Computed values

compound	symmetry	theory	cell volume per atom [Å^3/atom]	experiment
tetragonal LaCoGe3	I4mm	r2SCAN	18.6	volume 18.67 Å³/atom (diffraction)